Computed values

[r²SCAN] LuAlGa2O6 in Cm: mean atomic volume = 11.8 A^3/atom
[PBEsol] L10 NiCu in P4/mmm, -0.8% biaxial strain in the (001) plane: mean atomic volume = 10.7 A^3/atom
[MACE-MPA-0 (machine-learned potential)] NiAs-type MgTe in No. 194, at 3 GPa: mean atomic volume = 25.2 A^3/atom [measured: MgTe (P63mc) at ambient pressure: volume 32.42 Å³/atom (diffraction)]
[Stillinger-Weber (force field)] Zn5S4Se in No. 119, under biaxial strain of -2.4% in the (001) plane: mean atomic volume = 20.1 A^3/atom
[MACE-MPA-0+D3(BJ) (machine-learned potential)] H2Mg2SiO5 in No. 44, under biaxial strain of -1% in the (001) plane: mean atomic volume = 11.6 A^3/atom
[PBEsol] umangite (Cu3Se2): mean atomic volume = 16.9 A^3/atom [measured: volume 17.54 Å³/atom (diffraction)]
[PBEsol] InBN2 in P3m1: mean atomic volume = 10.4 A^3/atom
[GFN1-xTB (tight binding)] Sn4Ge9Si3 in No. 8: mean atomic volume = 25.5 A^3/atom
[PET-OMat-S (machine-learned potential)] AlInO3 in No. 194, uniaxial [0001] strain of +0.5%: mean atomic volume = 11.3 A^3/atom
[PBEsol] HfGeO4 in P4/nbm: mean atomic volume = 10.1 A^3/atom [measured: HfGeO4 (I41/a): volume 10.34 Å³/atom (diffraction)]
[vdW-DF-cx] Pb3Y in No. 221: mean atomic volume = 28.3 A^3/atom [measured: volume 27.89 Å³/atom (diffraction)]
[PBE] Re2AgAl in P4/mmm: mean atomic volume = 15.2 A^3/atom